DFT results

- intermetallic ZrGa2 (#191): HSE06 DOS within ~0.2 eV of EF 0.163 states/eV per atom
- intermetallic TaRu2Cu (#119), lattice fixed to that of TaRu2Pt: LDA DOS within ~0.2 eV of EF 1.436 states/eV per atom, average Fermi velocity 2.007 10⁵ m/s, maximum local spin moment 0.000 μB
- BaZnGe (barium zinc germanide) (#194), biaxial ε∥ = +0.8%, (0001) plane: r2SCAN+SOC DOS within ~0.2 eV of EF 0.169 states/eV per atom
- intermetallic TiTa2Mo (#123): WC DOS within ~0.2 eV of EF 1.364 states/eV per atom, average Fermi velocity 3.928 10⁵ m/s
- MoN (molybdenum nitride) (#194), biaxial ε∥ = -2.4%, (11-20) plane: r2SCAN+SOC DOS within ~0.2 eV of EF 0.357 states/eV per atom, ΔE vs. the undeformed cell 29.14 meV per atom, mean in-plane stress (negative in compression) -19.88 GPa
- intermetallic VZn2Ga (#123): PBEsol DOS within ~0.2 eV of EF 0.323 states/eV per atom, average Fermi velocity 4.540 10⁵ m/s, polycrystalline shear modulus in the Voigt-Reuss-Hill approximation 84.20 GPa, Young's modulus (Voigt–Reuss–Hill average) 209.7 GPa, elastic modulus C11 234.8 GPa, elastic modulus C12 94.87 GPa
- NiSi2 (Fm-3m), +1% biaxial strain in the (001) plane: r2SCAN DOS within ~0.2 eV of EF 0.273 states/eV per atom, average Fermi velocity 6.646 10⁵ m/s, Drude plasma energy ħω_p averaged over directions 5.340 eV, basal-plane Drude plasma energy ħω_p 5.389 eV, Drude plasma frequency for light polarized along c 5.240 eV, direction-averaged ρλ 14.07 10⁻¹⁶ Ω m²; vs experiment: unstrained NiSi2 (Fm-3m): plasma energy = 4.6 eV (Drude fit to optical constants); unstrained NiSi2 (Fm-3m): plasma energy = 4.6 eV
- intermetallic In2PdNi (#123), lattice fixed to that of Mg2PdNi: SCAN DOS within ~0.2 eV of EF 0.366 states/eV per atom, average Fermi velocity 8.340 10⁵ m/s, maximum local spin moment 0.000 μB
- TaSi2 (tantalum silicide) (#70), strained +6.75% in shear between [100] and [001]: HSE06 DOS within ~0.2 eV of EF 0.198 states/eV per atom, ΔE vs. the undeformed cell 32.24 meV per atom, shear stress τ 10.24 GPa
- intermetallic Mo2PtAg (#25): HSE12s DOS within ~0.2 eV of EF 0.459 states/eV per atom, average Fermi velocity 4.811 10⁵ m/s
- intermetallic MnCuGa (#194), biaxial ε∥ = +0.8%, (11-20) plane: r2SCAN DOS within ~0.2 eV of EF 0.486 states/eV per atom, spin polarization around the Fermi energy -54.63 %, maximum local spin moment 3.833 μB, ΔE vs. the undeformed cell 1.215 meV per atom, mean in-plane stress (negative in compression) 1.682 GPa
- intermetallic MnPdNi2 (#123): r2SCAN DOS within ~0.2 eV of EF 0.524 states/eV per atom, average Fermi velocity 4.769 10⁵ m/s, spin polarization around the Fermi energy -40.56 %, maximum local spin moment 3.869 μB
- CaRu2C2 (calcium ruthenium carbide) (#70): r2SCAN+SOC DOS within ~0.2 eV of EF 0.182 states/eV per atom
- TiZrSe2Te2 (#156): rVV10 DOS within ~0.2 eV of EF 0.365 states/eV per atom, polycrystalline shear modulus in the Voigt-Reuss-Hill approximation 18.48 GPa, Young's modulus (Voigt–Reuss–Hill average) 46.42 GPa, elastic modulus C11 81.49 GPa, elastic modulus C12 21.36 GPa, elastic modulus C13 14.82 GPa
- RaAu2I6 (radium gold iodide) (#139): optB86b-vdW (remark: doubtful: the cell's symmetry or starting geometry may have kept it from a lower structure) DOS within ~0.2 eV of EF 0.410 states/eV per atom
- NbP (niobium phosphide) (#160), lattice fixed to that of ZrP: r2SCAN-L DOS within ~0.2 eV of EF 1.018 states/eV per atom, average Fermi velocity 3.177 10⁵ m/s
- Hf2GaN (hafnium gallium nitride) (#160), P = 7.5 GPa: SCAN DOS within ~0.2 eV of EF 0.312 states/eV per atom, average Fermi velocity 5.643 10⁵ m/s
- HfNb2N (hafnium niobium nitride) (#129), biaxial ε∥ = +2%, (001) plane: OFR2 (remark: doubtful: the average over energy may be far from the value at the Fermi level itself, and can even change the other way) DOS within ~0.2 eV of EF 0.682 states/eV per atom
- intermetallic HfTi4Mn (#12), biaxial ε∥ = -3.6%, (001) plane: PBEsol DOS within ~0.2 eV of EF 0.914 states/eV per atom, ΔE vs. the undeformed cell 35.57 meV per atom, mean in-plane stress (negative in compression) -9.899 GPa
- ordered Ge1.5Si1.5C (#160): HSE06 DOS within ~0.2 eV of EF 0.100 states/eV per atom
- Mg2Sc2Cu (I4/mmm), -1% uniaxial strain along [100]: r2SCAN+rVV10 DOS within ~0.2 eV of EF 0.655 states/eV per atom
- intermetallic LaTiPt2Ga (#119): PBEsol DOS within ~0.2 eV of EF 0.886 states/eV per atom, polycrystalline shear modulus in the Voigt-Reuss-Hill approximation 28.24 GPa, Young's modulus (Voigt–Reuss–Hill average) 79.19 GPa, elastic modulus C11 159.4 GPa, elastic modulus C12 114.2 GPa, elastic modulus C13 119.7 GPa
- Sc3YC2Se2 (#156): LDA DOS within ~0.2 eV of EF 0.103 states/eV per atom
- intermetallic Mg2NiGa3 (#25), lattice fixed to that of Mg2PdGa3: r2SCAN DOS within ~0.2 eV of EF 0.346 states/eV per atom